brownmillerite-type Ca2FeGaO5: theory against experiment

### Volume
| source | value | notes |
|---|---|---|
| r2SCAN+U | 12.32 Å³/atom | calculated |
| HSE06 hybrid DFT | 12.32 Å³/atom | calculated |
| measured | 12.31 Å³/atom | diffraction |